We ran r²SCAN on Au substituting for Pt in Pt2Cu2Al in R-3m (1 in 14) and found that its N(E) within ~0.4 eV of EF is 0.518 states/eV per atom.
We ran PBEsol+DMFT on PdCo8 in #139 and found that its long-time d-shell moment in the paramagnet (maximum over sites) is 0.992 μ_B and its largest unscreened (instantaneous) d-shell local moment is 1.689 μ_B.
We ran EV93 on the (010) surface of Zr2NiSi2 in C2/m (7.7 Å film) and found that its work function φ is 3.7 eV.
We ran PBEsol on CuLi3Cl4(11-20) in #160 (slab thickness = 7.6 Å) and found that its calculated smallest valence-to-conduction band gap at the same k-point is 2.695 eV.
When In2Ni(010) in #70 (slab thickness = 11.7 Å) is calculated with PET-OMat-S (machine-learned potential), the surface energy γ is 0.7 J m⁻².
We ran HISS on ordered GeS0.2Se0.6Te0.2(11-20) in #160 (slab thickness = 4.0 Å) and found that its calculated smallest valence-to-conduction band gap at the same k-point is 1.717 eV.
We ran r2SCAN+D3(BJ)-ATM on the point defect N_C in V3SiC in #63 (1 of 6 replaced) and found that its substitutional energy is -1.3 eV.
We ran r²SCAN on Al4GaPt(110) in #141 (slab thickness = 4.2 Å) and found that its nearest-neighbor distance averaged over all atoms is 2.494 Å, its film thickness (nucleus to nucleus) is 2.698 Å and its shortest interatomic distance d_min is 2.421 Å.
When the point defect F_O in CoB2SnO6 in #148 (1 of 18 replaced) is calculated with r2SCAN+rVV10, the net μ_spin per cell is 8 μ_B and the maximum local spin moment is 2.488 μ_B.
When the point defect As_O (2-fold site) in orthorhombic vanadium(V) oxide in #59 (1 of 20 replaced) is calculated with PBEsol, the calculated width of the largest electronic gap close to EF is 1.190 eV and the calculated HOMO-LUMO gap is 0.000 eV. Experiment gives undoped V2O5 (Pmmn) a band gap of 2.23 eV.
We ran HSE06 on the point defect Se_S (site 4 of 7) in Zn6CdS7 in #160 (1 of 21 replaced) and found that its calculated width of the largest electronic gap close to EF is 2.766 eV and its calculated HOMO-LUMO gap is 2.766 eV.
We ran r2SCAN+SOC on the point defect In_Cd (next to 1 S, 2 Se and 1 Te) in ordered CdS0.2Se0.2Te0.6 in #1 (1 of 15 replaced) and found that its calculated width of the largest electronic gap close to EF is 0.444 eV and its calculated HOMO-LUMO gap is 0.000 eV.
We ran HSE06 on TeSe2O6 in #14 and found that its median optical transition energy is 6.839 eV.
When a neutral Se interstitial in CuGeAsSe in R3m (28-atom cell) is calculated with LDA, the N(E) within ~0.4 eV of EF is 0.311 states/eV per atom.
When the point defect Cd_Al in AlAuS2 in #72 (1 of 8 replaced) is calculated with LDA (remark: doubtful: it includes the strain energy of another functional's geometry), the substitutional energy is 2.1 eV.
We ran r²SCAN on In2Mg4N(110) in #141 (slab thickness = 6.2 Å) and found that its nearest-neighbor distance averaged over all atoms is 2.279 Å, its film thickness (nucleus to nucleus) is 5.330 Å and its shortest interatomic distance d_min is 1.963 Å.
We ran r2SCAN+rVV10 on Al2Ni2Y(100) in #139 (slab thickness = 5.9 Å) and found that its surface energy γ is 1.8 J m⁻².
We ran PBEsol on the point defect Au_Pt in AlPtCoTi in #160 (1 of 8 replaced) and found that its a is 4.265 Å, its lattice constant c is 10.44 Å, its mean dopant-site bond length (CN = 8) is 2.637 Å and its atomic volume change ΔΩ/Ω0 is 0.620 %.
We ran MN15 on ordered Cd0.5Hg0.25Zn0.25Te in #38 and found that its calculated width of the largest electronic gap close to EF is 1.922 eV and its calculated HOMO-LUMO gap is 1.922 eV.
When BiAu3Mg2(101) in #123 (slab thickness = 9.5 Å) is calculated with r2SCAN+SOC, the work function φ is 3.9 eV.
When a neutral O interstitial in Mg14YSc in P4/mmm (64-atom cell) is calculated with EV93, the N(E) within ~0.4 eV of EF is 0.509 states/eV per atom.
When the (001) surface of SnNb2O6 in C2/c (8.3 Å film) is calculated with HSE03, the calculated electronic band gap is 3.3 eV. Experiment gives bulk SnNb2O6 (C2/c) an optical gap of 2.33 eV (roughly, with about 2.45 eV in most powders from a flux, at an unstated temperature, by diffuse reflectance).
We ran LDA on Ga4NiTi5 in #123 and found that its N(E) within ~0.2 eV of EF is 0.789 states/eV per atom.
When a neutral vanadium-on-Te antisite defect (site 1 of 4) in VMo2WTe8 in #187 (36-atom cell, μi = μi(pure element)) is calculated with r²SCAN (remark: doubtful: it includes the strain energy of another functional's geometry), the energy of formation is 2.6 eV.
When Ni2YMgSi2 in #164 is calculated with vdW-DF-cx (remark: doubtful: it includes the strain energy of another functional's geometry), the formation enthalpy is -0.7 eV/atom.
We ran SG4 on Ga2InAs3(100) in #5 (slab thickness = 6.1 Å) and found that its calculated smallest valence-to-conduction band gap at the same k-point is 0.365 eV.
We ran PBEsol on the point defect Ag_Al in AlTi2C MAX phase in #194 (1 of 8 replaced) and found that its N(E) within ~0.4 eV of EF is 0.494 states/eV per atom.
We ran r²SCAN on Ir2Ti2La in #139 and found that its N(E) within ~0.4 eV of EF is 0.871 states/eV per atom.
When the point defect La_Sc (13-fold site) in Sc5P4O in #79 (1 of 15 replaced) is calculated with r²SCAN, the substitutional energy is 0.6 eV.
When CoPdPt2Cu10 in Pm is calculated with HSE06, the calculated electronic band gap is 0.0 eV.
When ordered AlP0.6As0.4(010) in #8 (slab thickness = 7.8 Å) is calculated with r2SCAN+D3(BJ), the E_vac − E_CBM is 4.2 eV.
We ran PBEsol on a neutral Zn interstitial in BaZnGa in P-6m2 (24-atom cell, from the pure elements) and found that its energy of formation is 0.5 eV.